Simulation summary

ZrTiSi4 (Amm2), +1% uniaxial strain along [010] / PET-OMAD-S (machine-learned potential) / mean atomic volume: 15 Å3/atom
rock-salt yttrium monoselenide / PET-OMAD-S (machine-learned potential) / mean atomic volume: 23 Å3/atom; vs measured: volume 23.19 Å³/atom (diffraction)
AlGaHfMoO8 (Cm), +1.2% biaxial strain in the (010) plane / GGA-PBEsol / mean atomic volume: 12 Å3/atom
face-centered cubic palladium / CHGNet 0.3.0 (machine-learned potential) / mean atomic volume: 15 Å3/atom; vs measured: volume 14.75 Å³/atom (diffraction)
ordered AgIn₀.₅Ga₀.₅Te₂ (I4̄) / GGA-PBE / mean atomic volume: 33 Å3/atom
3R-gallium selenide, -2% equibiaxial strain in (0001) / PBE+D3(BJ) / mean atomic volume: 24 Å3/atom; vs measured: unstrained GaSe (P63/mmc): volume 24.13 Å³/atom (diffraction)
antifluorite sodium sulfide (Fm3̄m), +0.5% equibiaxial strain in (001) / GGA-PBE / mean atomic volume: 24 Å3/atom; vs measured: unstrained Na2S (Fm-3m): volume 23.39 Å³/atom (diffraction)
Li2RhAl (F-43m), +1.2% uniaxial strain along [110] / vdW-DF / mean atomic volume: 14 Å3/atom; vs measured: unstrained Li2RhAl (F-43m): volume 13.57 Å³/atom (diffraction)
ordered W₀.₅Mo₀.₅Se₂ (P3̄m1) / PBE+D3(BJ) / mean atomic volume: 20 Å3/atom
ordered GaP₀.₆₂₅As₀.₃₇₅ (Pm), +0.5% equibiaxial strain in (100) / revPBE / mean atomic volume: 23 Å3/atom
alpha-cesium lead chloride / PET-OMat-S (machine-learned potential) / mean atomic volume: 38 Å3/atom; vs measured: volume 35.22 Å³/atom (diffraction)
AlB2-type magnesium diboride (P6/mmm) / r²SCAN / mean atomic volume: 10 Å3/atom; vs measured: volume 9.68 Å³/atom (diffraction)
Zr₂N₂S (P6₃/mmc), uniaxially strained by +1.5% along [11̄00] / LDA / mean atomic volume: 14 Å3/atom; vs measured: unstrained Zr2N2S (P63/mmc): volume 14.47 Å³/atom (diffraction)
face-centered cubic rhodium, under 15 GPa / PBE+SOC / mean atomic volume: 13 Å3/atom; vs measured: Rh (Fm-3m) at ambient pressure: volume 13.75 Å³/atom (diffraction)
ReNiCa₂O₆ (I4/m) / PBE+U / mean atomic volume: 12 Å3/atom
As₃Al₂N₂P₃ (R3m), under 2.5 GPa / CHGNet 0.3.0 (machine-learned potential) / mean atomic volume: 17 Å3/atom